Computed values

MgPd3As in C2/m by r2SCAN meta-GGA → first-neighbor distance r(Pd–As) 2.53 Å, first-neighbor distance r(Mg–Pd) 2.72 Å
Rh5Zr2Si in Pbam, #55 by r2SCAN meta-GGA → worst-axis resistivity scaling figure of merit ρ0 × λ 37.0 ×10⁻¹⁶ Ω m²
Sn2Ni2La in P2_1/m, #11 by r2SCAN meta-GGA → electric field gradient Vzz at La 3.99 ×10²¹ V/m², lanthanum electric field gradient (EFG) asymmetry parameter 0.06, modulus of the lanthanum nuclear quadrupole coupling e²Qq/h 19.9 MHz, frequency of the uppermost La NQR line 4.26 MHz
W5P4 in I4/m, #87 by r2SCAN meta-GGA → interband ε2 at 0.5 eV 27, interband ε2 at 0.75 eV 22, interband ε2 at 1 eV 19, interband ε2 at 1.25 eV 20, interband ε2 at 1.5 eV 18, interband ε2 at 2 eV 25
Bi5Sn2In5 in C2/m, #12 by r2SCAN+rVV10 → ωp 5.82 eV, rms band velocity at the Fermi level 8.80 ×10⁵ m/s, figure of merit ρ0λ 13.6 ×10⁻¹⁶ Ω m², ωp,min 5.37 eV, ωp,max 6.23 eV, electrical resistivity times electron mean free path (ρ·λ) for transport along the best axis 12.4 ×10⁻¹⁶ Ω m²
Gd3CI3 in P2_1/m, #11 by r2SCAN+rVV10 → distance to the convex hull 0.0 meV atom⁻¹, crystal binding energy relative to isolated atoms 4.77 eV atom⁻¹, density ρ 7.16 g/cm3, ΔHf (incl. SOC) -1.198 eV atom⁻¹
PtTe2 in Cmcm, #63 by r2SCAN+rVV10 → ωp 5.73 eV, rms band velocity at the Fermi level 9.91 ×10⁵ m/s, figure of merit ρ0λ 15.8 ×10⁻¹⁶ Ω m², ωp,min 2.20 eV, ωp,max 9.27 eV, electrical resistivity times electron mean free path (ρ·λ) for transport along the best axis 6.37 ×10⁻¹⁶ Ω m² [observed: PtTe2 (P-3m1): plasma energy = 3.43 eV (in the basal plane, 10 K, Drude-Lorentz fit to infrared conductivity)]
ZnRhYLa in F-43m, #216 by r2SCAN meta-GGA → La-5d N(EF) per eV per La atom 0.68, La-4f N(EF) per eV per La atom 0.087, Y-4d N(EF) per eV per Y atom 0.52, Rh-4d N(EF) per eV per Rh atom 0.38, Zn-3d N(EF) per eV per Zn atom 0.011
Ba2TiIrO6 in Fm-3m by r2SCAN meta-GGA → mean net atomic charge of Ba from Bader analysis 1.58 e, mean net atomic charge of Ti from Bader analysis 2.27 e, mean net atomic charge of Ir from Bader analysis 1.77 e, mean net atomic charge of O from Bader analysis -1.20 e
CuRhLa2Ge2 in P-6m2, #187 by r2SCAN meta-GGA → reflectance at a wavelength of 450 nm 47 %, reflectance at a wavelength of 550 nm 42 %, reflectance at a wavelength of 633 nm 49 %, reflectance at a wavelength of 650 nm 56 %
ordered ZnSn0.5Ge0.5As2 in I-4, #82 by r2SCAN meta-GGA → electron DOS effective mass 0.037 m_e, CB effective density of states at 300 K 1.8e+17 per cm³, gap to the next-higher conduction band 0.97 eV, mh 0.38 m_e, valence-band density-of-states effective mass 1.2 m_e, effective density of states in the valence band at 300 K 3.3e+19 per cm³
Pb2Hg4O(NO3)6 in Fd-3m by r2SCAN meta-GGA → V/N 15.1 A^3/atom
SnIn4Sr in P6/mmm, #191 by r2SCAN meta-GGA → N(EF) 0.38 per eV per atom
Bi2GaRb3 in Ibam, #72 by r2SCAN+rVV10 shifted to the HSE06 gap → calculated offset of the absorption onset above the band gap 0.20 eV, direct absorption onset at α = 10 μm⁻¹ 1.28 eV, absorption coefficient at 589 nm from direct transitions 27 per μm, ideal solar cell efficiency for a 0.5 μm thick absorber with direct absorption only 11.1 %
Al5Pd3Sr in Cmcm, #63 by r2SCAN meta-GGA → lightness in the CIE L*a*b* color space 81, colour parameter a* 6, color parameter b* 18, C* 19
ordered Sc3AsTe1.5S0.5 in C2/m, #12 by r2SCAN meta-GGA → stiffness coefficient c46 -7.4 GPa